TaPd₅ (#65), (010) in-plane biaxial strain of +2.4%, no out-of-plane cell relaxation by r2SCAN+D3(BJ)+SOC => DOS near EF (about ±0.2 eV) 0.497 states/eV per atom, strain energy per atom 23.10 meV atom⁻¹, mean in-plane stress (negative in compression) 9.706 GPa
B19 VPt by mBEEF => DOS near EF (about ±0.2 eV) 0.941 states/eV per atom, mean Fermi speed 3.362 10⁵ m/s
Co2AlSi2 (P-3m1), +0.75% biaxial strain in the (10-10) plane by r2SCAN+rVV10 => DOS near EF (about ±0.2 eV) 0.285 states/eV per atom
cubic TiAl₃, [110] axis strained uniaxially by -0.5% by GW (G₀W₀@PBE) => DOS near EF (about ±0.2 eV) 0.616 states/eV per atom, mean Fermi speed 5.281 10⁵ m/s
MnGe (#198), at p = 15 GPa by WC => DOS near EF (about ±0.2 eV) 0.899 states/eV per atom, spin polarisation of the electronic states near the Fermi level -12.40 %, highest spin magnetic moment among all atomic sites 1.212 μB; vs expt.: MnGe (B20 cubic, P213) at ambient pressure: ordered moment = 1.83 μB (for Mn, 10 K, neutron powder diffraction)
MoFe3Si2 (P4/mmm), +1.6% uniaxial strain along [001], other dimensions held by GGA-PBEsol => DOS near EF (about ±0.2 eV) 0.622 states/eV per atom, strain energy per atom 3.904 meV atom⁻¹, uniaxial tensile stress (negative in compression) 6.527 GPa
NbWC (#129) by GGA-PBEsol => DOS near EF (about ±0.2 eV) 0.497 states/eV per atom, GH 157.9 GPa, VRH-averaged elastic modulus E 402.2 GPa, elastic stiffness c11 474.0 GPa, elastic stiffness c12 197.5 GPa, elastic stiffness c13 193.3 GPa
WTi₃N₄ (#35), at the lattice parameters of WMo₃N₄ by GGA-PBEsol => DOS near EF (about ±0.2 eV) 0.595 states/eV per atom
Cd₃Zn₂Al (#65) by HSE => DOS near EF (about ±0.2 eV) 0.252 states/eV per atom
Ti2GaP (Cmcm) by rev-vdW-DF2 => DOS near EF (about ±0.2 eV) 0.572 states/eV per atom
RbMoTeO₆ (#149), [0001] axis strained uniaxially by -1% by DFT-LDA => DOS near EF (about ±0.2 eV) 0.213 states/eV per atom
Sn3Se4Te2 (P-3m1), +1.6% uniaxial strain along [11-20] by rVV10 (remark: doubtful: it relaxed to a cell whose proportions differ from the given one's by over 8%) => DOS near EF (about ±0.2 eV) 0.399 states/eV per atom, strain energy per atom 1.013 meV atom⁻¹, uniaxial tensile stress (negative in compression) 0.647 GPa
CaAg₂Ga₄ (#139) by r²SCAN => DOS near EF (about ±0.2 eV) 0.424 states/eV per atom
HfAuCuAl (F-43m) by HSE => DOS near EF (about ±0.2 eV) 0.273 states/eV per atom, mean Fermi speed 8.475 10⁵ m/s, GH 36.21 GPa, VRH-averaged elastic modulus E 100.3 GPa, elastic stiffness c11 172.4 GPa, elastic stiffness c12 132.7 GPa
TiZrTaSe₆ (#156) by rVV10 => DOS near EF (about ±0.2 eV) 0.424 states/eV per atom, GH 24.18 GPa, VRH-averaged elastic modulus E 59.98 GPa, elastic stiffness c11 108.6 GPa, elastic stiffness c12 25.53 GPa, elastic stiffness c13 14.44 GPa
D03 Fe₃Ga (#225) by r²SCAN => DOS near EF (about ±0.2 eV) 0.947 states/eV per atom, mean Fermi speed 2.910 10⁵ m/s, spin polarisation of the electronic states near the Fermi level -65.47 %, highest spin magnetic moment among all atomic sites 2.719 μB; vs expt.: ordered moment = 2.18 μB (for Fe, 298 K, site D)
Y₂OsAgC (#123) by HISS => DOS near EF (about ±0.2 eV) 0.346 states/eV per atom, GH 68.85 GPa, VRH-averaged elastic modulus E 175.4 GPa, elastic stiffness c11 235.1 GPa, elastic stiffness c12 28.25 GPa, elastic stiffness c13 54.64 GPa
Ga₃AlN₂Sb₂ (#160) by DFT-LDA => DOS near EF (about ±0.2 eV) 0.309 states/eV per atom
HfTi₂Cu₃ (#164), at the lattice parameters of HfTi₂Zn₃ by r2SCAN+D3(BJ) => DOS near EF (about ±0.2 eV) 0.623 states/eV per atom, spin polarisation of the electronic states near the Fermi level 6.51 %, highest spin magnetic moment among all atomic sites 0.937 μB
Sr₂PtAl (#160) by BEEF-vdW => DOS near EF (about ±0.2 eV) 0.851 states/eV per atom, mean Fermi speed 4.077 10⁵ m/s
HfZrIn (#129) by GGA-PBEsol => DOS near EF (about ±0.2 eV) 0.898 states/eV per atom, GH 33.09 GPa, VRH-averaged elastic modulus E 89.48 GPa, elastic stiffness c11 124.0 GPa, elastic stiffness c12 97.26 GPa, elastic stiffness c13 62.85 GPa
HfNb₂Mo₃ (#38), at the lattice parameters of TiNb₂Mo₃ by HSE => DOS near EF (about ±0.2 eV) 0.726 states/eV per atom
Ca2GdO3 (P-3m1) by PBEsol+SOC (remark: not the ground state) => DOS near EF (about ±0.2 eV) 0.351 states/eV per atom, highest spin magnetic moment among all atomic sites 6.663 μB, maximum absolute site-resolved orbital moment m_orb 0.138 μB
Ti₂Rh (#139), under biaxial strain of -2.4% in the (001) plane by HISS (remark: doubtful: the average over energy may be far from the value at the Fermi level itself, and can even change the other way) => DOS near EF (about ±0.2 eV) 0.335 states/eV per atom
TaGeSi (#107) by DFT-LDA => DOS near EF (about ±0.2 eV) 0.273 states/eV per atom, mean Fermi speed 7.756 10⁵ m/s
LuGeTe (#129), at the lattice parameters of ScGeTe by optB88-vdW => DOS near EF (about ±0.2 eV) 0.472 states/eV per atom
HfVAl2 (I4/mmm) by GGA-PBEsol => DOS near EF (about ±0.2 eV) 0.603 states/eV per atom, mean Fermi speed 3.964 10⁵ m/s, GH 61.81 GPa, VRH-averaged elastic modulus E 160.2 GPa, elastic stiffness c11 170.1 GPa, elastic stiffness c12 132.8 GPa
NbIrCo (#194), at p = 4 GPa by optB86b-vdW => DOS near EF (about ±0.2 eV) 0.799 states/eV per atom
AgPtAs (F-43m) by N12 => DOS near EF (about ±0.2 eV) 0.465 states/eV per atom, mean Fermi speed 7.261 10⁵ m/s, elastic stiffness c11 126.6 GPa, elastic stiffness c12 118.4 GPa, elastic stiffness c44 -13.01 GPa, polarization-averaged intraband plasma energy 5.886 eV
Hf₄Al (#87) by GGA-PBEsol => DOS near EF (about ±0.2 eV) 1.182 states/eV per atom, GH 52.83 GPa, VRH-averaged elastic modulus E 136.6 GPa, elastic stiffness c11 164.6 GPa, elastic stiffness c12 82.31 GPa, elastic stiffness c13 86.50 GPa
TaNb₂Au₆ (#166), at p = 6 GPa by r2SCAN+SOC => DOS near EF (about ±0.2 eV) 0.268 states/eV per atom
Zn₂CuAs (#225) by PBEsol+SOC => DOS near EF (about ±0.2 eV) 0.227 states/eV per atom, mean Fermi speed 8.170 10⁵ m/s